DFT results

GaAs, +1.5% shear strain between [110] and [001] by MACE-MPA-0 (machine-learned potential) -> energy relative to the unstrained cell 0.758 meV/atom, shear stress 0.687 GPa
Nb₄TiN₅ (I4/mmm, tetragonal) by r2SCAN+D3(BJ) -> volume 10.4 Å³ per atom
GaHF₂ (P4/mmm, tetragonal), on the lattice of ScHF2 by PBE0 -> calculated band gap 1.77 eV
WMoS4, sheet, +2% biaxial strain in its plane by GFN1-xTB (tight binding) -> lowest optical phonon at the zone centre (negative if imaginary) 111.1 cm⁻¹
SrSn₂O₃ (P2₁/m, monoclinic) by DFT-PBEsol -> hole mass (harmonic mean over directions) 0.821 m_e
In₅Ga₂PAs₆ (R3m, rhombohedral), +0.75% biaxial strain in the (0001) plane by DFT-PBEsol -> volume 26.5 Å³ per atom
HfTi3O8 (Immm), +0.75% uniaxial strain along [010] by DFT-r2SCAN (remark: doubtful) -> mean electron effective mass 1.12 electron masses
NaAgClI (R3m), at 2 GPa by DFT-PBE -> lattice constant a 4.252 Å, density 4.741 g/cm³, mean distance to the nearest neighbour 2.840 Å, mean distance from the Ag site to its 6 nearest neighbours 2.933 Å
ordered Sn₀.₅Ge₀.₅Se₀.₅Te₀.₅ (Pmn2₁, orthorhombic), -0.75% uniaxial strain along [100] by GW (G0W0 from PBE) -> calculated band gap 0.47 eV
β-Li₃PO₄, +2.4% uniaxial strain along [001], other dimensions held by rSCAN -> hole mass (harmonic mean over directions) 3.419 m_e
ordered Zn₀.₅Hg₀.₅Se₀.₅Te₀.₅ (Pmm2, orthorhombic), +4.5% biaxial strain in the (001) plane by Stillinger-Weber (force field) -> energy relative to the unstrained cell 20.65 meV/atom, mean in-plane stress, positive in tension 2.591 GPa
W₅MoN₆ (P6̄m2, hexagonal), at 20 GPa by DFT (LDA) -> density of states within about 0.4 eV of the Fermi level 0.464 states/eV per atom
Ca₂PCl (P3m1, trigonal) by PET-MAD-S 1.6 (machine-learned potential) -> volume 28.6 Å³ per atom
tetragonal HfO₂, -2.4% biaxial strain in the (100) plane by DFT-PBEsol (remark: doubtful) -> hole mass (harmonic mean over directions) 1.374 m_e
stannite-type Cu₂ZnSnSe₄, -0.8% biaxial strain in the (110) plane by DFT-PBEsol -> lattice constant a 5.663 Å, lattice constant c 11.24 Å, density 5.778 g/cm³, mean distance to the nearest neighbour 2.414 Å, shortest distance from Se to its first shell of neighbours 2.380 Å, longest distance from Se to its first shell of neighbours 2.587 Å [expt.: unstrained Cu2ZnSnSe4 (stannite, I-42m): a = 5.684, c = 11.353 Å (XRD), density = 5.67 g/cm³ (298 K)]
FePdAs₂Se₂ (P2₁, monoclinic), +4.5% shear strain between [100] and [010] by DFT-PBE -> calculated band gap 0.16 eV
TiWS₃Se (P3m1, trigonal) by PBE+D3(BJ) -> volume 18.4 Å³ per atom
Zr4CN2 (I4/mmm), +3% uniaxial strain along [110] by DFT (LDA) -> calculated band gap 0.00 eV
rutile WO2 (P42/mnm), +0.8% biaxial strain in the (001) plane by DFT-PBEsol -> volume 11.1 Å³ per atom [expt.: unstrained WO2 (P21/c): volume = 11.09 Å³/atom (diffraction)]
Ge₃Hf₃N₈ (Pm, monoclinic) by MACE-MPA-0 (machine-learned potential) (remark: without LO-TO splitting) -> highest zone-center phonon frequency 746 cm⁻¹
K₂PdBr₄ (P4/mmm, tetragonal) by DFT-PBEsol (remark: doubtful) -> static dielectric constant 5.8
Ta6AlSi (Pm-3) by SevenNet-l3i5 (machine-learned potential) -> shear modulus (Hill average) 68.68 GPa, Young's modulus (Hill average) 182.3 GPa, elastic constant C11 304.7 GPa, elastic constant C12 111.2 GPa, elastic constant C44 54.47 GPa, Poisson's ratio (Hill average) 0.327
ScInGa2O6 (P-3m1) by MACE-MPA-0 (machine-learned potential) -> bulk modulus 166 GPa
TaVSe₅ (Pmc2₁, orthorhombic) by DFT-PBEsol -> density 6.234 g/cm³, mean distance to the nearest neighbour 2.395 Å, lattice constant a 4.576 Å, lattice constant b 9.259 Å, lattice constant c 7.881 Å, mean distance from the Se site to its first shell of neighbours 2.500 Å